First-principles data

barium zirconium titanium oxide Ba3ZrTi2O9 (P4mm)
functional: GGA-PBEsol
lattice constant a: 4.052 Å
lattice constant c: 12.14 Å
density: 6.188 g/cm³
mean distance to the nearest neighbour: 2.143 Å
shortest distance from O to its first shell of neighbours: 1.862 Å
longest distance from O to its first shell of neighbours: 2.069 Å

HgPbSSe (Pmm2)
functional: r²SCAN
volume: 32.5 Å³/atom

WGe2SiO8 (Cmm2)
functional: GGA-PBEsol
density of states within about 0.4 eV of the Fermi level: 0.237 states/eV per atom
shear modulus (Hill average): 130.2 GPa
Young's modulus (Hill average): 318.7 GPa

InAlN2 (R-3m)
functional: r²SCAN
volume: 10.4 Å³/atom

sodium lithium sulfide Na5LiS6 (Amm2), under biaxial strain of -0.75% in the (001) plane
functional: DFT-LDA
electron effective mass: 0.35 m_e

Sm-Ni-Sn compound SmNiSn4 (Cmcm)
functional: GGA-PBE
formation energy: -0.34 eV/atom

SnSi3O8 (C2/m), +1% uniaxial strain along [010]
functional: DFT-LDA
remark: doubtful: it includes the strain energy of another functional's geometry
energy relative to the unstrained cell: 3.119 meV/atom

Na6AsPS4Se4 (P1), +1% biaxial strain in the (001) plane
functional: HSE06@PBE
calculated band gap: 2.00 eV

gallium aluminum arsenide GaAl2As3 (P3m1)
functional: DFT-LDA
volume: 22.3 Å³/atom

Ge2 Pd6 Si1 (P-62m), (0001) plane strained biaxially by +3.6%, remaining dimensions unchanged
functional: GGA-PBE
density of states within about 0.2 eV of the Fermi level: 0.276 states/eV per atom
mean in-plane stress, positive in tension: 10.60 GPa

strontium selenide SrSe2 (I4/mcm)
functional: SevenNet-0 (machine-learned potential)
shear modulus (Hill average): 10.97 GPa
Young's modulus (Hill average): 30.02 GPa
elastic constant C11: 53.84 GPa
elastic constant C12: 37.84 GPa
elastic constant C13: 27.32 GPa
elastic constant C33: 51.72 GPa

Pb2BiNbO6 (Amm2), on the lattice of Ba2BiNbO6
functional: r²SCAN
hole mass (harmonic mean over directions): 0.609 m_e

As1 Bi4 I1 Te4 (C2/m), (100) plane strained biaxially by +3%, remaining dimensions unchanged
functional: PBE+D3(BJ)
mean distance to the nearest neighbour: 3.105 Å
shortest distance from I to its first shell of neighbours: 3.315 Å
longest distance from I to its first shell of neighbours: 3.376 Å

Se (P3121), -0.8% biaxial strain in the (0001) plane
functional: PBE+D3
energy relative to the unstrained cell: 0.710 meV/atom
mean in-plane stress, positive in tension: -0.228 GPa

monostrontium ruthenate (Imma)
functional: GGA-PBE
remark: doubtful
largest spin moment on one atom: 1.068 μB
lab value: SrRuO3 (Pnma): ordered moment = 1.4 μB (for Ru, neutron powder diffraction)

Mg2AgCd (Fm-3m), -2% uniaxial strain along [111]
functional: PET-MAD-S 1.6 (machine-learned potential)
energy relative to the unstrained cell: 3.258 meV/atom
uniaxial stress, positive in tension: -2.827 GPa

Cd1 Mg1 S1 Te1 (P3m1)
functional: PW91
lowest optical phonon at the zone centre (negative if imaginary): 40.74 cm⁻¹

Mn2 S1 Te1 (P21/m)
functional: SevenNet-0 (machine-learned potential)
lowest optical phonon at the zone centre (negative if imaginary): 44.17 cm⁻¹

calcium cadmium tin fluoride Ca2CdSnF8 (P4mm)
functional: DFT-LDA
hole mass (harmonic mean over directions): 3.323 m_e

alpha′-Ag3In (Pm-3m)
functional: GGA-PBE
remark: doubtful
density of states within about 0.2 eV of the Fermi level: 0.316 states/eV per atom
mean Fermi velocity: 11.80 10⁵ m/s

O1 S3 Tl2 Y2 (Pm)
functional: MS2
volume: 24.3 Å³/atom

zirconium niobium nitride ZrNb2N3 (P-3m1)
functional: MACE-MPA-0 (machine-learned potential)
volume: 11.4 Å³/atom

B1 In1 N2 (R-3m)
functional: r²SCAN
calculated band gap: 0.77 eV

cesium thallium fluoride CsTlF2 (P4/mmm)
functional: mBJ
electron effective mass: 0.50 m_e